RaAuBi in P63/mmc
functional: r²SCAN+rVV10
volume: 34 Å3/atom

RbICl in I4/mmm
functional: r²SCAN+rVV10
volume: 39 Å3/atom

CaCu2Be3 in P6/mmm
functional: PBEsol
volume: 13 Å3/atom

CeRhSb in P63/mmc
functional: r²SCAN+rVV10
volume: 23 Å3/atom
measured: CeRhSb (Pnma): volume = 22.42 Å³/atom (293 K, diffraction)